First-principles data

Tl2Te3 [Cc] | optB86b-vdW | lattice constant a: 11.952 Å | lattice constant b: 6.710 Å | lattice constant c: 10.284 Å | cell angle β: 122.68 degrees
zinc-blende HgSe [F-43m] | RPBE | isotropic shear modulus: 13.7 GPa | isotropic Young's modulus: 36.6 GPa | isotropic Poisson's ratio: 0.330 | elastic constant C11: 45.9 GPa | elastic constant C12: 30.9 GPa | elastic constant C13: 30.9 GPa; vs observed: shear modulus = 14.8 GPa (isotropic average of measured elastic constants), Poisson's ratio = 0.361 (isotropic average of measured elastic constants), C11 = 62.2 GPa (ultrasonic wave velocities), C12 = 43.1 GPa (at 300 K, by pulse-echo sound-velocity measurements)
Li2MoO4 [R-3] | HSE06+D3 | energy of formation: -2.16 eV/atom; vs observed: formation enthalpy = -1520 kJ/mol (298.15 K, National Bureau of Standards evaluation of thermochemical measurements)
C15 ZrMo2 [Fd-3m] | HSE06+D3 | bulk modulus: 224 GPa; vs observed: bulk modulus = 200.4 GPa (C15, sample with 5% Mo second phase, 0.7% porosity, ultrasonic velocities)